- BiSbSeTe2 (P21/m, monoclinic): PBEsol+D3(BJ) (remark: doubtful: it includes the strain energy of another functional's geometry) formation enthalpy -0.19 eV/atom
- rock-salt AlSb: DFT-PBE calculated energy band gap 0.00 eV [experimental value: AlSb (zincblende, F-43m): band gap = 1.58 eV (300 K)]
- InGaSeTe (P-6m2, hexagonal), (0001)-plane biaxial strain: +0.5%: PET-OMat-S+D3(BJ) (machine-learned potential) average volume per atom 29.9 A^3/atom
- Cu2InAlSe4 (I-4, tetragonal), +1.5% axial strain in the [100] direction: DFT-PBEsol average volume per atom 22.8 A^3/atom
- Sr2BiTaO6 (Pmm2): rVV10 (remark: without LO-TO splitting) top zone-centre optical mode 748 1/cm
- NbWSe4 (C2/m), -1% biaxial strain in the (100) plane: GFN1-xTB (tight binding) average DOS within approximately ±0.4 eV of the Fermi level 0.644 states/eV per atom
- Ge3SnO4, freestanding sheet: SCAN (remark: doubtful) E_vac − E_VBM 5.63 eV
- KCs3BrICl2 (P4/mmm, tetragonal): PET-OMat-S (machine-learned potential) average volume per atom 48.1 A^3/atom
- Bi5SbSe6 (P3m1, trigonal): PBE+D3(BJ) calculated energy band gap 0.00 eV
- CaCdCl4, freestanding sheet, +3% in-plane uniaxial strain perpendicular to the shortest lattice vector: DFT-HSE06 calculated energy band gap 5.42 eV
- CdHgW2O8 (P2, monoclinic): PET-OMAD-S (machine-learned potential) average volume per atom 12.8 A^3/atom
- TaW (Cmme): DFT-PBEsol average volume per atom 16.6 A^3/atom
- MnP-type PtSi, (001)-plane biaxial strain: +1%: DFT-PBEsol average volume per atom 15.0 A^3/atom [experimental value: unstrained PtSi (Pnma): volume = 14.79 Å³/atom (diffraction)]
- kalsilite (KAlSiO4) (P63), -1% biaxial strain in the (0001) plane: DFT-PBEsol average volume per atom 14.3 A^3/atom [experimental value: unstrained KAlSiO4 (P63): volume = 14.35 Å³/atom (diffraction)]
- Hf3ZrN2 (Amm2, orthorhombic): DFT-PBEsol average DOS within approximately ±0.4 eV of the Fermi level 0.444 states/eV per atom
- MnPtCo2 (P4mm, tetragonal): DFT (LDA) average DOS within approximately ±0.2 eV of the Fermi level 1.358 states/eV per atom, near-EF spin polarization -16.46 %, largest on-site spin moment 2.825 μ_B
- Cd2SSe (P4/mmm), at 6 GPa: PET-OMat-S (machine-learned potential) average volume per atom 20.7 A^3/atom
- FeCo4Ni (P3m1, trigonal), (0001)-plane biaxial strain: +1%: DFT-r2SCAN net magnetic moment μ 1.71 μB/atom
- Pb2NbZrO6 (P4/mmm, tetragonal), (001)-plane biaxial strain: -1.5%: DFT-PBE average DOS within approximately ±0.2 eV of the Fermi level 0.360 states/eV per atom, strain-induced change in total energy 6.903 meV per atom, half-trace of the in-plane stress tensor (compression negative) -5.299 GPa
- InCrO3 (R3c, rhombohedral), biaxially strained by +2% in the (10-10) plane, cell otherwise fixed: vdW-DF2 largest on-site spin moment 2.840 μ_B [experimental value: unstrained InCrO3 (Pnma): ordered moment = 2.5 μB (for Cr, 1.5 K, neutron powder diffraction)]
- Nb3Mo3Co7 (R3m, rhombohedral): MACE-MPA-0 (machine-learned potential) G_Hill 80.54 GPa, Hill-averaged Young's modulus 214.5 GPa, elastic stiffness coefficient c11 319.5 GPa, elastic stiffness coefficient c12 156.5 GPa, elastic stiffness coefficient c13 149.8 GPa, elastic stiffness coefficient c33 363.1 GPa
- ZrNbN2 (P4/mmm), -2.4% biaxial strain in the (110) plane: DFT-PBE εzz (z normal to the (110) plane) 1.107 %
- MnFe2Ni9 (Cmmm, orthorhombic), (100)-plane biaxial strain: -1.5%: DFT-PBEsol d_max from Ni to its first coordination shell 2.527 Å, εzz (z normal to the (100) plane) 1.161 %
- WTe2, sheet, +0.8% uniaxial strain in its plane, at right angles to a shortest lattice vector: DFT-PBE strain-induced change in total energy 0.629 meV per atom, uniaxial stress (tension positive) 0.671 N/m
- PbAl7 (P4/mmm): PET-OMat-S (machine-learned potential) lowest zone-centre optic mode frequency (negative when imaginary) 64.81 1/cm
- BAlAsSb (R3m), at 4 GPa: PET-OMat-S (machine-learned potential) average volume per atom 18.8 A^3/atom
- HfTiO4 (P21/c, monoclinic): PET-MAD-S 1.6 (machine-learned potential) average volume per atom 11.4 A^3/atom
- Mg3ZnO4 (R-3m, rhombohedral): PET-MAD-S 1.6+D3(BJ) (machine-learned potential) average volume per atom 9.3 A^3/atom
- PbTiO3 (Amm2, orthorhombic), (001)-plane biaxial strain: +2%: MACE-MPA-0 (machine-learned potential) average volume per atom 13.5 A^3/atom [experimental value: unstrained PbTiO3 (P4mm): volume = 12.68 Å³/atom (298 K, diffraction)]
- Tl3BiF6 (Fm-3m, cubic): PBE0 calculated direct gap Eg,dir 4.413 eV
- InBAs2 (R3m, rhombohedral): DFT-PBEsol average DOS within approximately ±0.2 eV of the Fermi level 0.135 states/eV per atom
- Ag5Ti2F13 (C2/m, monoclinic), (001)-plane biaxial strain: +1%: DFT-PBEsol unit-cell parameter a 11.35 Å, cell parameter along the b axis 5.791 Å, lattice constant c 8.262 Å, density 5.421 g/cm^3, average nearest-neighbor distance 2.060 Å, minimum distance from Ag to its nearest neighbors 2.344 Å